Calculated properties

Within HSE06 hybrid DFT, O6 Pb1 Ti2 (space group P-31m, trigonal) is found to have a volume of 11.3 Å³/atom.
Within r2SCAN+rVV10, SrAg2SnSe4 (space group I222) is found to have a rigidity modulus of 14 GPa and a Young's modulus of 38 GPa.
Within r2SCAN+rVV10, B2 Ta3 (space group P4/mbm, tetragonal) is found to have an intermediate-to-maximum principal plasma frequency ratio of 0.78, an α<sub>sol</sub> (flat surface) of 44 %, a luminous transmittance in daylight (10 nm film) of 21 %, a −ε′/ε″ (1550 nm) of 0.23, a spectral reflectance at 1550 nm of 67 % and a difference in reflectivity between polarization directions at a wavelength of 1550 nm of 17 points.
As1 Cu1 Zr2 (space group P2<sub>1</sub>/m, monoclinic) was studied in Meep, on r2SCAN, where its wire grid polarizer contrast ratio at 365 nm equals 32.7 dB and its wire-grid polarizer transmittance at 365 nm equals 64 %.
Sr4Os6O19 (space group I23) was studied in r2SCAN, quasi-harmonic to first order, where its mean linear thermal expansion coefficient at 300 K from r2SCAN equals 5.1 ppm/°C, its linear thermal expansivity α averaged from 300 K to 1000 K using the r2SCAN meta-GGA equals 5.9 ppm/°C, its average Grüneisen parameter at 300 K (r2SCAN) equals 0.86 and its r2SCAN thermal pressure coefficient at 300 K equals 2.02 MPa/K.
Within r2SCAN meta-GGA, Bi1 S3 Sb2 (space group P-3m1, trigonal) (wavelength: 1550, thickness: 10) is found to have an α<sub>sol</sub> (flat surface) of 54 %, a luminous transmittance in daylight (10 nm film) of 21 %, an energy width of the hyperbolic regime of 0.00 eV and a difference in reflectivity between polarization directions at a wavelength of 1550 nm of 1 points.
Within r2SCAN meta-GGA, tetragonal strontium molybdate is found to have an enthalpy of formation of -2.78 eV per atom. Experimentally, SrMoO4 (I41/a) has a formation enthalpy of -370.3 kcal/mol (298 K).
Within r2SCAN meta-GGA, Cu4 Pd1 (space group P4<sub>2</sub>/m, tetragonal) is found to have a volume of 12.2 Å³/atom. As measured, Cu4 Pd1 (P42/m) has a volume of 12.44 Å³/atom (diffraction).